Simulation summary

With HISS, we obtain for rock salt USb a net spin moment of 1.47 μB/atom.
With DFT (PBEsol), we obtain for Ni5Pt4 (space group I4/mmm, tetragonal) a net spin moment of 0.51 μB/atom.
Calculations on Co2Cu3AgAl4 (space group Amm2) with DFT (PBEsol) yield a net spin moment of 0.31 μB/atom.
With DFT-LDA, we obtain for cubic perovskite BaRuO3 a net spin moment of 0.21 μB/atom. As measured, it has a saturation moment per atom of 0.16 μB (3C cubic perovskite).
With hybrid DFT (HSE06), we obtain for a 2D sheet of CrSb3S8 (space group R-3m, rhombohedral) (2 layers) a net spin moment of 0.15 μB/atom.
With DFT (r2SCAN), we obtain for a (100) film of ZrCoPt2 (about 8 Å thick ({110} on the underlying tetragonal axes), with Ni for the outermost Co) a net spin moment of 0.20 μB/atom.
Calculations on FeCo4Pd4Pt (space group Pmm2, orthorhombic) with DFT (r2SCAN) yield a net spin moment of 1.30 μB/atom.
Calculations on a (10-10) film of Mg2Eu (about 11 Å thick) with hybrid DFT (HSE06) yield a net spin moment of 2.52 μB/atom.
With DFT (r2SCAN), we obtain for GdZnSn2 (space group P4/nmm) a net spin moment of 1.77 μB/atom.
Calculations on a thin (001)-oriented layer of Pt5Ni4 (about 8 Å thick ({210} on the underlying cubic axes), with Au for the outermost Ni) with hybrid DFT (HSE06) yield a net spin moment of 0.41 μB/atom.
Calculations on the Rb2VF2Cl4(1 1 0) surface (space group C2/m, monoclinic) (16.8 Å film) with hybrid DFT (HSE06) yield a net spin moment of 0.11 μB/atom.
Calculations on the RuCo4Al5(1 0 1) surface (space group P4/mmm, tetragonal) (11.2 Å film) with DFT (r2SCAN) (remark: doubtful) yield a net spin moment of 0.26 μB/atom.